{"formula": "In2CuAuTe4", "sg": "#82", "xc": "r2SCAN", "a-axis lattice constant [Å]": 6.329, "c-axis lattice parameter [Å]": 12.69, "density ρ [g/cm3]": 6.535, "mean nearest-neighbour distance [Å]": 2.666}
{"formula": "CdCu2Zr", "sg": "#225", "xc": "HSE06", "calculated band gap [eV]": 0.00}
{"formula": "cubic InP", "sg": "#216", "case": "+2.4% uniaxial strain along [110]", "xc": "Vashishta (force field)", "strain energy [meV per atom]": 3.639, "longitudinal stress in uniaxial tension (+) or compression (−) [GPa]": 1.904}
{"formula": "Ga3BP3Bi", "sg": "#38", "xc": "PBEsol", "enthalpy of formation [eV atom⁻¹]": -0.11}
{"formula": "FrAsN2", "sg": "#227", "xc": "PET-MAD-S 1.6 (machine-learned potential)", "mean atomic volume [Å³/atom]": 17.4}
{"formula": "PbPtCd2Sr", "sg": "#107", "xc": "BEEF-vdW", "density of states within about 0.2 eV of the Fermi energy [states/eV per atom]": 0.548}
{"formula": "ZnAgAsO4", "sg": "#82", "xc": "PBEsol+D3", "remark": "doubtful: it includes the strain energy of another functional's geometry", "enthalpy of formation [eV atom⁻¹]": -1.03}
{"formula": "KN3", "sg": "#123", "xc": "PBEsol", "C44 [GPa]": -0.34}
{"formula": "ZnIrSc2", "sg": "#225", "xc": "vdW-DF-cx", "density of states within about 0.2 eV of the Fermi energy [states/eV per atom]": 0.560, "average vF [10⁵ m/s]": 5.113}
{"formula": "Ni3Sn", "sg": "I4/mmm", "case": "-1% biaxial strain in the (110) plane", "measured": "unstrained Ni3Sn (P63/mmc): band gap = 0 eV (a metal, no gap)", "xc": "PBEsol", "calculated band gap [eV]": 0.00}
{"formula": "Ba2CsF5", "sg": "#139", "xc": "PBEsol", "remark": "doubtful: two programs disagree under PBEsol", "hole effective mass (harmonic mean over directions) [m₀]": 1.417}
{"formula": "Cu2LaBaSb2", "sg": "#164", "xc": "r2SCAN", "mean atomic volume [Å³/atom]": 27.0}
{"formula": "CuNiRhHf", "sg": "#47", "xc": "LDA", "enthalpy of formation [eV atom⁻¹]": -0.59}
{"formula": "Sn2STeSe2", "sg": "Cm", "xc": "DD-RSH-CAM", "calculated band gap [eV]": 2.37}
{"formula": "ScSi2NbO8", "sg": "#119", "xc": "sX-LDA", "calculated band gap [eV]": 4.39}
{"formula": "GaAl6Sb4As3", "sg": "R3m", "xc": "SCAN+rVV10", "remark": "doubtful: it includes the strain energy of another functional's geometry", "enthalpy of formation [eV atom⁻¹]": -0.30}